Calculations on CrB-type niobium monoboride (001) in Cmcm, orthorhombic (4.7 Å thin film) with PBEsol yield a computed VBM–CBM gap of 0.00 eV. In experiments on bulk NbB (Cmcm), the band gap is 0 eV (a metal, no gap).

With PBE+D2, we obtain for NbMoN2 in P-6m2, hexagonal a computed VBM–CBM gap of 0.00 eV.

Calculations on R-diniobium pentoxide (100) (6.4 Å thin film) with HSE06@PBE yield a computed VBM–CBM gap of 3.91 eV. Experimentally, Nb2O5 (phase not stated) has a band gap of 3.4 eV (n-type).

Calculations on a two-dimensional crystal of ordered W0.5Mo0.5Se2 in Cm, monoclinic (1 ML) with HSE06@PBE yield a computed VBM–CBM gap of 1.96 eV. Experiment gives W0.5Mo0.5Se2 (monolayer, P63/mmc) an optical gap of 1.63 eV (monolayer, 12 K, photoluminescence).

With HSE06@PBE, we obtain for o-hafnium(IV) oxide (100) in Pca21, orthorhombic (7.8 Å thin film) a computed VBM–CBM gap of 5.94 eV. In the lab, bulk HfO2 (phase not stated) shows a band gap of 5.68 eV (approximate value).

With HSE06@PBE, we obtain for CuPt-ordered GaP0.5As0.5 (11-20) in R3m, rhombohedral (3.9 Å thin film) a computed VBM–CBM gap of 2.37 eV. Experiment gives bulk GaP0.5As0.5 (alloy, F-43m) a band gap of 2.0 eV (300 K).

With PBE, we obtain for SrCaPBr in P4/mmm (remark: doubtful: so small a gap may close between the k-points) a computed VBM–CBM gap of 0.06 eV.

Calculations on a two-dimensional crystal of ordered W0.5Mo0.5Te2 with PBE yield a computed VBM–CBM gap of 1.07 eV.